Computed values

Formula  Symmetry  Case  Method  Remark  Result  experiment
InGa₃Al₂As₆  P1  neutral missing aluminum atom, supercell of 36 atoms  HSE06  doubtful: the run may have ended in a false, metastable or unconverged electronic or spin state  computed widest gap near the Fermi level 1.273 eV  -
V₅Al₄  I4/mmm  (110) face, 12.2-Å-thick slab  HISS  -  density of states within about 0.2 eV of the Fermi level 0.487 states/eV per atom  -
NiNb2S4Te2  C2/m  -  rMS-RPBEl  -  density of states within about 0.4 eV of the Fermi level 0.235 states/eV per atom  -
TaVSi  P4/nmm  -  PBEsol+DMFT  -  largest lasting moment of a d shell in the paramagnet 0.108 μB; largest instantaneous moment of a d shell 1.796 μB; mass enhancement of the quasiparticles 1.125  -
Mg₃Y₃PtSi₂  P6̄2m  (101̄0) face, 18.6-Å-thick slab  r2SCAN  -  work function 2.89 eV  -
YSn₃  -  (111) surface slab, thickness ~11 Å, Pd replacing the outermost Sn atoms  r2SCAN  doubtful  density of states within about 0.2 eV of the Fermi level 0.281 states/eV per atom  -
Ca3Cu2Al7  C2/m  Ag substituting for Cu, 1 in 6  PBEsol  -  substitution energy 0.11 eV  -
Mg₃N₂  P6₃/mmc  (101̄0) face, 12.0-Å-thick slab  HSE12  -  computed smallest direct gap 1.574 eV  bulk Mg3N2 (Ia-3): band gap 2.8 eV
Pt₃Cu  R3̄m  -  MEAM (force field)  -  volume 14.4 Å³ per atom  -
MgCdZn₃Te₅  Imm2  (100) face, 4.4-Å-thick slab  HSE06  -  surface energy 0.22 J/m²  -
Pt₉Pd₂Zn  P4/mmm  neutral missing platinum atom (site 3 of 4), 48-atom cell, chemical potentials of the pure elements  HSE06  doubtful: it includes the strain energy of another functional's geometry  formation energy 1.44 eV  -
Ni₃Al  Pmmn  (100) face, 6.1-Å-thick slab  PBEsol  -  surface energy 2.18 J/m²  -
TiRhAs  -  (110) surface slab, about 8 Å thick, orientation given in the ordered crystal's axes, with phosphorus in place of the outermost arsenic  LDA  -  ionization potential 4.30 eV  -
BeZn3Te4  I-42m  (100) surface, 11.9 Å film  PBEsol  -  ionization potential 5.47 eV  -
Mg₂CoRhSi  Pmc2₁  -  LDA  doubtful: it includes the strain energy of another functional's geometry  energy of mixing from Mg2Co2Si and Mg2Rh2Si in the P4/mbm structure 0.585 meV/atom  -
Y3Ru2Ni  P4/mmm  -  PET-OMat-S (machine-learned potential)  -  volume 19.6 Å³ per atom  -